DFT results

PET-OMat-S (machine-learned potential) run on hexagonal Fe-Pt compound Fe₃Pt in P6₃/mmc finished: cell volume per atom = 13.0 A^3/atom [experiment: Fe3Pt (Pm-3m): volume 14.49 Å³/atom (diffraction)]